formula; space group; system; method; result; observed
Zn2GaAl3O8; P1; neutral Ga-on-Al antisite (site 1 of 3), 28-atom cell; PBEsol; "average outward movement of the atoms coordinating the defect site 0.051 Å; largest displacement of a host atom 0.056 Å"; -
In3YN4; Pm-3m; Si substituting for N (next to 4 In and 2 Y), 1 in 16; LDA; energy of substitution 4.70 eV; -
SnO; Pmn21; 2D sheet, 1 layer; PBE0@PBE; calculated band gap Eg 4.06 eV; SnO (P4/nmm): optical gap = 4.2 eV (nanostructure, 1 layer, electron energy-loss onset)
In7Pt3; Im-3m; neutral In vacancy (7-fold site), 40-atom cell; MS2; DOS near EF (about ±0.4 eV) 0.310 states/eV per atom; -
Ru2Ni; P-3m1; -; MACE-MPA-0 (machine-learned potential); "elastic modulus C44 100.9 GPa; Poisson's ratio (Hill) 0.272; longitudinal wave velocity of the polycrystalline aggregate 6.212 km s⁻¹; polycrystalline transverse sound velocity 3.479 km s⁻¹; Debye temperature from elastic constants 488.3 K"; -
antifluorite Na2Te; -; -; HSE06@PBE; "calculated widest band gap in the vicinity of the Fermi level 2.741 eV; calculated energy of the lowest unoccupied state relative to the highest occupied state 2.741 eV"; -
InAl2Sc3N6; Pmm2; -; SevenNet-l3i5 (machine-learned potential); formation enthalpy -1.23 eV/atom; -
Ag; Fm-3m; -; PET-MAD-S 1.6 (machine-learned potential); "longitudinal wave velocity of the polycrystalline aggregate 3.477 km s⁻¹; polycrystalline transverse sound velocity 1.712 km s⁻¹; Debye temperature from elastic constants 220.6 K"; longitudinal speed of sound = 3704 m/s (293 K), transverse speed of sound = 1590 m/s, or 1.59 km/s (from measured elastic properties), Debye temperature = 225 K (bulk)